Simulation summary

According to DFT (PBE), a (100) slab of LuZrAu₄ [C2/m, no. 12] (17.8 Å thick film) (remark: doubtful) has a D(EF) of 0.539 states/eV per atom.
At the LAK level, a (110) slab of zinc-blende cadmium telluride (4.7 Å thick film) shows an E_vac − E_CBM of 3.4 eV. Measurements on CdTe (zinc blende, F-43m) find an electron affinity of 4.28 eV (300 K).
According to DFT (PBE), the (110) surface of Ag [Fm-3m] (8.6 Å film) has a D(EF) of 0.314 states/eV per atom.
At the MACE-MPA-0 (machine-learned potential) level, a (001) slab of diamond-cubic germanium [Fd3̄m, no. 227] (H-capped slab of thickness 8.5 Å) shows a γ (relative to bulk and molecular H₂) of 0.555 J m-2.
According to PBE0@PBE, a (110) slab of rock-salt barium sulfide (17.8 Å thick film) has an E_vac − E_CBM of 1.5 eV. Experiment gives BaS (cubic, Fm-3m) an electron affinity of 0.84 eV (800 K).
At the DFT (r2SCAN) level, a (110) slab of FeCoPtNi [P4mm, no. 99] (5.5 Å thick film) shows a workfunction of 4.9 eV.
According to DFT (PBEsol), a neutral Ti-on-Ta antisite defect (Ti_{Ta}) in TiTaSi₄ [F222, no. 22] (36-atom supercell) has a near-Fermi-level density of states (DOS, window half-width ≈ 0.4 eV) of 0.274 states/eV per atom.
At the PW91 level, Fe2CoNi [P4/mmm] shows a near-Fermi-level density of states (DOS, window half-width ≈ 0.4 eV) of 0.988 states/eV per atom, a spin polarisation near the Fermi level of -68.67 % and a maximum local spin moment of 2.650 Bohr magnetons.
At the RPBE level, a (001) slab of fcc cobalt (19.0 Å thick film) shows a net magnetic moment μ of 1.7 μB per atom.
According to DFT (PBEsol), the (100) surface of BiSbSe3 [Pnma] (17.4 Å film) has an E_vac − E_CBM of 4.3 eV.
At the revTPSS level, Ga₅AlP₆ [Pm, no. 6] (remark: doubtful: it includes the strain energy of another functional's geometry) shows an E_form of -0.4 eV per atom.
According to WC, a (010) slab of GeSiO₄ [Pc, no. 7] (7.1 Å thick film) has an E_vac − E_CBM of 4.8 eV.
According to DFT (PBE), a neutral interstitial H atom (Hᵢ) in In₂NP [R3m, no. 160] (28-atom supercell) has a maximum displacement of a host atom from its unrelaxed position of 0.716 Å.
According to DFT (PBEsol), the (010) surface of monoclinic ZrO2 [P21/c] (13.1 Å film) has an E_vac − E_VBM of 3.7 eV.
At the DFT (PBE) level, Ga-site Zn (Zn_{Ga}) in hexagonal gallium nitride (doped with 12.5% zinc) shows a lattice parameter along the a axis of 3.219 Å, a length of lattice vector c of 5.272 Å, an avg. dopant–NN distance (4 neighbors) of 2.021 Å and a per-atom volume change ΔV/V0 of 0.589 %.
According to PW91, fluorite-type cobalt disilicide has a near-Fermi-level density of states (DOS, window half-width ≈ 0.2 eV) of 0.342 states/eV per atom and a mean Fermi velocity ⟨vF⟩ of 7.521 10⁵ m/s.
At the vdW-DF-cx level, a (0001) slab of Cu₃Sn [P6₃/mmc, no. 194] (6.4 Å thick film) shows a workfunction of 4.6 eV.
At the DFT (PBEsol) level, a (112̄0) slab of Si₃C [R3m, no. 160] (8.2 Å thick film) shows a γ_surf of 1.0 J m-2.
At the PET-OMAD-S+D3(BJ) (machine-learned potential) level, 1T-HfS2 [P-3m1] shows a cell volume per atom of 20 Å³ per atom.
According to DFT (PBEsol), a (100) slab of Co₂GeSi [P2₁, no. 4] (8.9 Å thick film) has a γ_surf of 1.8 J m-2.
At the DFT (r2SCAN) level, a (100) slab of FeB-type titanium monosilicide (9.8 Å thick film) shows a γ_surf of 2.5 J m-2.
At the DFT (PBE) level, Nb-site Sn (Sn_{Nb}) in Li₂TaNbO₆ [R3, no. 146] (1-in-4 replacement) shows a total spin magnetic moment of the cell of 0.998 Bohr magnetons and a maximum local spin moment of 0.063 Bohr magnetons.
At the PBE+D3(BJ) level, a neutral Te vacancy (V_{Te}) (next to 3 Sb) in BiSb₃S₃Te₃ [Cm, no. 8] (30-atom supercell, elemental reference states) shows an energy of formation of 1.4 eV.
According to rev-vdW-DF2, In substituting for Ge in GeSb2Te4 [R3m] (1 in 4) has a lattice parameter along the a axis of 4.292 Å, a length of lattice vector c of 41.34 Å, an avg. dopant–NN distance (3 neighbors) of 2.965 Å and a per-atom volume change ΔV/V0 of 0.832 %.
According to DFT (PBEsol), a neutral Ga vacancy (V_{Ga}) (site 1 of 2) in Ga₂Al₃As₅ [P1, no. 1] (30-atom supercell, elemental reference states) has an energy of formation of 3.4 eV.
According to DFT (PBE), a (0001) slab of D019 WCo₃ (4.0 Å thick film) has a near-Fermi-level density of states (DOS, window half-width ≈ 0.2 eV) of 1.109 states/eV per atom, a spin polarisation near the Fermi level of -68.26 % and a maximum local spin moment of 0.766 Bohr magnetons.
At the PET-OMat-S (machine-learned potential) level, Si₂CGe [R3m, no. 160] shows an E_form of 0.4 eV per atom.
According to rSCAN, a (110) slab of thortveitite-type cadmium pyrovanadate (16.3 Å thick film) has a calculated minimum vertical band gap of 3.006 eV.
At the MACE-MPA-0 (machine-learned potential) level, a neutral interstitial Cu atom (Cuᵢ) in K₂MgZnF₆ [Fm3̄m, no. 225] (30-atom supercell, elemental reference states) shows an energy of formation of 4.2 eV.
According to DFT (PBEsol), a (010) slab of ScVSi₂ [Pmc2₁, no. 26] (5.0 Å thick film) has a mean nearest-neighbour (NN) spacing of 2.473 Å, a slab thickness between the outermost nuclei of 4.205 Å and a closest atom–atom distance of 2.380 Å.
At the HSE06@PBE level, the (0001) surface of In2S3 [R-3c] (8.8 Å film) shows a calculated Eg of 2.7 eV. In experiments on bulk In2S3 (beta, tetragonal, I41/amd), the band gap is 2.0 eV (single crystal, optical absorption).
At the RPBE level, a neutral Zn vacancy (V_{Zn}) in Mg₃ZnO₄ [Pm3̄m, no. 221] (32-atom supercell, elemental reference states) (remark: doubtful: it includes the strain energy of another functional's geometry) shows an energy of formation of 4.0 eV.